With HSE, we obtain for Mg3Cd3S4Se2 (P3m1) (-3% biaxial strain in the (0001) plane) a mean electron effective mass of 0.21 m_e.

With DFT-LDA, we obtain for cubic PbCsCl3 (Pm-3m) a volume of 34.2 Å³/atom. Experiment gives it a volume of 35.22 Å³/atom (diffraction).

Calculations on BaPbSn2O6 (Pmm2) (-4.5% biaxial strain in the (010) plane) with r²SCAN (remark: doubtful) yield a hole mass (harmonic mean over directions) of 0.937 m_e and an energy relative to the unstrained cell of 67.18 meV/atom.

With r²SCAN, we obtain for Ga2Hf2C (R-3m) a lowest optical phonon at the zone centre (negative if imaginary) of 76.30 cm⁻¹.

Calculations on InCu2AuCo2 (P3m1) with WC yield a net magnetic moment of 0.36 μB/atom.

With r²SCAN, we obtain for GeSi2 (Cmcm) a volume of 17.2 Å³/atom.

With HSE, we obtain for Pd8Pt4Zr3Hf (I4/mmm) a calculated band gap of 0.00 eV.

With GGA-PBEsol, we obtain for Co8Hf (I4/mmm) (FM spin arrangement) a formation energy of -0.06 eV/atom.